We ran PET-OMAD-S (machine-learned potential) on Sn5S3Se2 (space group C2/m) (remark: without LO-TO splitting) and found that its highest zone-center phonon is 188 cm-1.

When LiSe8 (space group C2/m) is calculated with HSE06+D3(BJ), the volume is 23.5 Å³/atom.

When BaCu3O4 (space group Cmmm) (ε_[001] = +4.5%, uniaxial) is calculated with CHGNet 0.3.0 (machine-learned potential), the volume is 15.7 Å³/atom. Experiment gives unstrained BaCu3O4 (Cmmm) a volume of 14.97 Å³/atom (diffraction).

When FeCo2NiN (space group P4/mmm) is calculated with rVV10, the formation energy is 0.01 eV/atom.

We ran LDA on Cs2ScCl5 (space group P4/mmm) and found that its computed band gap is 3.39 eV.

We ran r²SCAN on Zr2Zn3Ge (space group Pmm2) and found that its density is 7.356 g/cm³, its mean distance to the nearest neighbour is 2.589 Å, its lattice constant a is 3.280 Å, its lattice constant b is 4.240 Å, its lattice constant c is 7.325 Å and its mean distance from the Ge site to its 3 nearest neighbours is 2.481 Å.

We ran r²SCAN+D3(BJ)-ATM on VMoP2 (space group Imm2) and found that its volume is 13.7 Å³/atom.

We ran rVV10 on Hf2TiSeS5 (space group Cm) (remark: doubtful: the cell and its end members may not have kept one structure) and found that its energy of mixing from Hf2TiS6 and Hf2TiSe6 in the C2/m structure is 2.997 meV/atom.